DFT results

formula & space group & system & experimental value & theory & V/N [A^3/atom] \\
\hline
SrAl$_{2}$Si$_{2}$ & P$\bar{3}$m1 & - & - & SevenNet-l3i5 (machine-learned potential) & 22.8 \\
SnGeSeTe & Pm & +0.8% uniaxial strain along [010] & - & rev-vdW-DF2 & 27.9 \\
pre-perovskite PbTiO$_{3}$ & - & - & volume 14.65 Å³/atom (293 K, diffraction) & r²SCAN & 14.7 \\
Ta$_{4}$Nb$_{3}$C$_{7}$ & R$\bar{3}$m & - & - & PET-MAD-S 1.6 (machine-learned potential) & 11.2 \\
InBN2 & P-4m2 & - & - & PET-OMAD-S (machine-learned potential) & 9.9 \\
InGaTeSe & P2/m & at 3 GPa & - & PBE & 24.9 \\
Ga2AlPAs2 & Imm2 & -1% biaxial strain in the (001) plane & - & RPBE & 23.2 \\
Hf$_{3}$BC$_{2}$ & I4/mmm & at 16 GPa & - & PET-OMAD-S (machine-learned potential) & 11.9 \\
ordered GaP$_{0.5}$As$_{0.5}$ & P3m1 & - & - & PBEsol & 21.3 \\
CaCdPb & P$\bar{6}$2m & +1% uniaxial strain along [1-100] & - & MACE-MPA-0 (machine-learned potential) & 28.4 \\
In$_{2}$SbAlN$_{4}$ & I$\bar{4}$ & - & - & PBE & 15.3 \\
Mo$_{7}$Rh$_{3}$ & P3m1 & - & - & PET-OMat-S (machine-learned potential) & 15.4 \\
PbSi$_{2}$N$_{4}$ & P2$_{1}$/m & - & - & GFN1-xTB (tight binding) & 13.7 \\
HfNb$_{2}$N$_{3}$ & P$\bar{3}$m1 & - & - & r²SCAN & 11.0 \\
ordered Sn$_{0.5}$Si$_{0.5}$O$_{2}$ & C2 & -2.4% biaxial strain in the (010) plane & - & PBE & 17.7 \\
bulk Janus 3R-MoSSe & - & +3% uniaxial strain along [11-20] & - & GFN1-xTB (tight binding) & 19.0 \\